DFT results

Compound; Space group; Case; Functional; Remark; Result; expt.
TaMo2N3; #187; -; r²SCAN+D3(BJ)-ATM; -; mean atomic volume 10.2 Å³/atom; -
Sn3Si5C4Ge4; #156; -; PET-OMAD-S (machine-learned potential); without LO-TO splitting; highest phonon wavenumber at q = 0 (without LO–TO splitting) 730 cm⁻¹; -
HfMo2Cr; P2/m; -; DFT-PBEsol; without LO-TO splitting; highest phonon wavenumber at q = 0 (without LO–TO splitting) 257 cm⁻¹; -
Au2O3; #43; -; DFT-r2SCAN; doubtful; enthalpy of formation -0.17 eV atom⁻¹; formation enthalpy -13 kJ/mol (by differential scanning calorimetry)
Sc2GaAlN4; #12; -; DFT-PBE; -; mean atomic volume 10.3 Å³/atom; -
ZrMo2Cr; #10; -; DFT-PBEsol; -; "D(E) averaged from about 0.2 eV below to about 0.2 eV above EF 0.804 states/eV per atom; average Fermi velocity 4.700 10⁵ m/s"; -
ThB12; Fm-3m; at 5 GPa; vdW-DF-cx; -; mean atomic volume 8.3 Å³/atom; -
Pb2ZrNbO6; #99; -; DFT-PBEsol; -; enthalpy of formation -2.30 eV atom⁻¹; -
ScNbSe4; #187; +1.2% biaxial strain in the (0001) plane; PBE+D3(BJ); -; "D(E) averaged from about 0.2 eV below to about 0.2 eV above EF 1.080 states/eV per atom; mean in-plane normal stress in the tension-positive convention 1.468 GPa"; -
HfMo2ReS8; #156; on the lattice of TiMo2ReS8; PBE+D3(BJ); -; magnetization M 0.05 μ_B/atom; -
Si2GeO6; C222; +1% uniaxial strain along [100]; DFT-PBEsol; doubtful; hole conductivity effective mass (directional harmonic mean) 2.829 m_0; -
Ge5Si; #156; -; Tersoff (force field); without LO-TO splitting; highest phonon wavenumber at q = 0 (without LO–TO splitting) 425 cm⁻¹; -